Computed values

formula; symmetry; system; functional; remark; result; lab value
Cs2PbZnBr6; No. 123; -; PET-OMat-S (machine-learned potential); -; lowest optical phonon at the zone centre (negative if imaginary) -120.0 cm⁻¹; -
InGa3AlN5; No. 160; -; PET-OMat-S (machine-learned potential); -; lowest optical phonon at the zone centre (negative if imaginary) 71.00 cm⁻¹; -
KCo2In9; No. 191; -; AM05; -; density of states within about 0.4 eV of the Fermi level 0.347 states/eV per atom; -
Cd5S2Se2Te; I-4m2; -0.75% biaxial strain in the (100) plane; GGA-PBEsol; -; volume 27.7 Å³ per atom; -
AgPdAl2; No. 225; -; GGA-PBE; without LO-TO splitting; top optical phonon 242 cm⁻¹; -
Y2GaN3; No. 156; -; HSE; -; computed smallest direct gap 2.464 eV; -
A15 Mo3Al; No. 223; -; r²SCAN; -; density of states within about 0.2 eV of the Fermi level 0.432 states/eV per atom; -
SnGeRhVS6; -; freestanding sheet; GGA-PBEsol; doubtful; ionization potential 4.17 eV; -
MnMoGe2; No. 4; -; GGA-PBE; -; energy of formation -0.11 eV per atom; -
ordered HgSe0.5Te0.5; No. 115; lattice parameters set to Cd2SeTe values; HSEsol; -; computed band gap 0.00 eV; -
ordered Si0.5Sn0.5; No. 186; -; revTPSS; -; computed smallest direct gap 0.155 eV; -
ordered InSb0.2As0.8; No. 119; -; TPSS; doubtful: it includes the strain energy of another functional's geometry; energy of formation -0.16 eV per atom; -
2H-YCuO2; No. 194; -; r2SCAN+rVV10; -; mean electron mass 0.75 electron masses; -
Li2CdZnP2; R3m; -2% biaxial strain in the (0001) plane; HSE06@PBE; -; computed smallest direct gap 1.879 eV; -
GeSiCSn; No. 156; at 12 GPa; SevenNet-0 (machine-learned potential); -; volume 16.3 Å³ per atom; -
Cu3Zn2O5; No. 166; -; MACE-MPA-0 (machine-learned potential); -; volume 9.9 Å³ per atom; -
PdCoOS; No. 160; [0001] axis strained by +2.4%, remaining dimensions unchanged; GGA-PBEsol; -; "mean distance to the nearest neighbour 2.043 Å; shortest distance from O to its first shell of neighbours 2.015 Å; longest distance from O to its first shell of neighbours 2.020 Å"; -
YVO3; No. 74; -1% [010] uniaxial strain; CHGNet 0.3.0 (machine-learned potential); -; "energy relative to the unstrained cell 0.400 meV/atom; uniaxial stress, positive in tension -1.037 GPa"; -
AlTaO4; P-4m2; at 1.5 GPa; HSE06@PBE; -; computed band gap 5.06 eV; -
Se; No. 152; +1% [11-20] uniaxial strain; r2SCAN+D3(BJ); doubtful: it relaxed to a cell whose proportions differ from the given one's by over 8%; "hole mass (harmonic mean over directions) 0.383 m_e; energy relative to the unstrained cell -0.003 meV/atom; uniaxial stress, positive in tension 0.100 GPa"; unstrained Se (trigonal, P3121): hole mass 1.4 m_e (density-of-states)
ordered Co2Ge0.5Si0.5; No. 26; -; GGA-PBEsol; -; "density of states within about 0.4 eV of the Fermi level 1.071 states/eV per atom; spin polarisation near the Fermi level -8.85 %; largest spin moment on one atom 0.410 μB"; -
HfV2W3; No. 65; -; SevenNet-l3i5 (machine-learned potential); -; lowest optical phonon at the zone centre (negative if imaginary) 23.01 cm⁻¹; -
PbBi6Te10; R-3m; -; GFN1-xTB (tight binding); -; volume 30.4 Å³ per atom; volume 33.75 Å³/atom (diffraction)
InSe; -; freestanding sheet, in-plane uniaxial ε = +1.6%, ⊥ shortest lattice translation; GGA-PBE; -; ionization potential 5.91 eV; -